First-principles data

When Al3Np (Pm-3m) is measured, the ordered moment is 1.3 μB (polycrystal, for Np, neutron diffraction and 237Np Mössbauer spectroscopy). When cubic Al3Np [Pm-3m, no. 221] is calculated with r2SCAN meta-GGA (remark: not the ground state), the DOS within ~0.4 eV of EF is 1.002 states/eV per atom, the DOS spin polarization near EF is 53.66 % and the max. atomic spin moment ms is 3.285 μ_B.

When PbGeSn4S4TeSe [Cm] is calculated with DFT (PBEsol), the reciprocal of the direction-averaged inverse hole effective mass is 0.245 m0.

We ran HSE06 hybrid DFT on Hf replacing Ta in orthorhombic Ge6Nb2Ta [C222, no. 21] (1 in 4) and found that its DOS within ~0.4 eV of EF is 0.272 states/eV per atom.

We ran HSE06 hybrid DFT on F replacing C (2-fold site) in monoclinic C3Mg2 [P2_1/c, no. 14] (1 in 18) and found that its a is 5.311 Å, its lattice constant b is 6.428 Å, its c is 3.686 Å, its average distance from the impurity site to the 2 nearest atoms is 1.699 Å and its atomic volume change ΔΩ/Ω0 is 0.545 %.

We ran r2SCAN+SOC on cubic AuCuHfIn(110) [F-43m, no. 216] (6.9 Å film) and found that its work function Φ is 4.57 eV.

We ran HSE06 hybrid DFT on a neutral N vacancy (next to 5 Al and 1 Ti) in tetragonal Al3N4Ti [I4/mmm, no. 139] (40-atom cell, from the pure elements) (remark: doubtful: it includes the strain energy of another functional's geometry) and found that its energy of formation is 4.29 eV.

We ran r2SCAN+SOC on hexagonal GaSc3(10-10) [P6_3/mmc, no. 194] (10.7 Å film) and found that its DOS within ~0.2 eV of EF is 1.434 states/eV per atom.

When orthorhombic Mg3STe2 [Imm2, no. 44] is calculated with DFT-LDA, the computed E_gap is 1.79 eV.

We ran HSE06 hybrid DFT on FeRuCoNi [Fmmm] and found that its DOS within ~0.4 eV of EF is 0.431 states/eV per atom, its DOS spin polarization near EF is -19.00 % and its max. atomic spin moment ms is 3.289 μ_B.

We ran EV93 on a freestanding sheet of monoclinic ordered MoSe1.5Te0.5 [P2/m, no. 10] (1 layer) (remark: doubtful) and found that its valence band maximum below the vacuum level is 4.97 eV.

We ran DFT-LDA on Pb substituting for Sn in Y10In3Sn3 [P-62m] (1 in 6) and found that its DOS within ~0.4 eV of EF is 0.927 states/eV per atom.

When monoclinic ordered MgYRh2Sn0.5Si1.5 [Cm, no. 8] is calculated with HSE06 hybrid DFT (remark: doubtful: it includes the strain energy of another functional's geometry), the mixing enthalpy with respect to P-3m1 MgYRh2Sn2 and P-3m1 MgYRh2Si2 is 5.375 meV per atom.

When tetragonal Ca2N2Rh(001) [I4/mmm, no. 139] (12.2 Å film) is calculated with DFT-LDA, the DOS within ~0.2 eV of EF is 0.750 states/eV per atom.

We ran HSE06+D3 on a sheet of CaFAt [P4/nmm] (1 layer) and found that its electron affinity (EA) is 2.13 eV.

We ran r2SCAN+SOC on TiSnS4 [P21/c] and found that its computed E_gap is 0.00 eV.

When Ge3Sb2SeTe5 [Cm] is calculated with HSEsol (remark: doubtful), the DOS within ~0.4 eV of EF is 0.209 states/eV per atom.

We ran r2SCAN meta-GGA on Hg substituting for Ag (site 2 of 3) in Ni2AgIn [P-6m2] (1 in 9) and found that its DOS within ~0.4 eV of EF is 0.896 states/eV per atom.

When orthorhombic CoGeZr [Pnma, no. 62] is calculated with SOGGA, the DOS within ~0.4 eV of EF is 0.724 states/eV per atom.

When Sb replacing Zn (site 4 of 5) in trigonal ordered Mg0.125Hg0.25Zn0.625S [P3m1, no. 156] (1 in 15) is calculated with DFT (PBEsol) (remark: doubtful: the moment doesn't fit the electron count, so bands are partly filled on this k-mesh), the total magnetic moment per cell is 0.875 μ_B and the max. atomic spin moment ms is 0.232 μ_B.

We ran SevenNet-l3i5 (machine-learned potential) on monoclinic NiPd2Rh2 [Cm, no. 8] and found that its bulk modulus is 219 GPa.

We ran HSE06 hybrid DFT on Co replacing Al in orthorhombic AlHf3N [Cmcm, no. 63] (1 in 6) and found that its DOS within ~0.4 eV of EF is 0.408 states/eV per atom.

We ran DFT (PBEsol) on orthorhombic NbTa11 [Cmmm, no. 65] (remark: without LO-TO splitting) and found that its highest phonon wavenumber at q = 0 (without LO–TO splitting) is 195 cm^-1.

We ran DFT (PBEsol) on rhombohedral CrMo2O6V [R3, no. 146] and found that its a is 4.612 Å and its c is 15.67 Å.

We ran DFT (PBEsol) on rhombohedral ordered ZnS0.4Se0.2Te0.4(11-20) [R3m, no. 160] (8.1 Å film) and found that its valence band maximum below the vacuum level is 5.51 eV.